Computed values

Formula	Symmetry	Case	Functional	Result	experiment
tetragonal gadolinium gold silicide (GdAu₂Si₂)	P4/nmm	-	PBEsol	cell volume per atom 18 A^3/atom	GdAu2Si2 (I4/mmm): volume = 18.30 Å³/atom (diffraction)
tetragonal manganese iron cobalt carbide (Mn₂FeCoC₄)	I4̄	ε_[001] = -2.4%, uniaxial	r²SCAN	total magnetic moment per atom 0.2 μ_B/atom	-
KNa2MnO3	Pnma	-	PBE+U	a 6.464 Å; cell length b 6.421 Å; unit-cell edge length c 10.42 Å	-
tetragonal MgAg₂SiTe₄	I4̄	-	PBEsol	computed minimum direct band gap 0.824 eV	-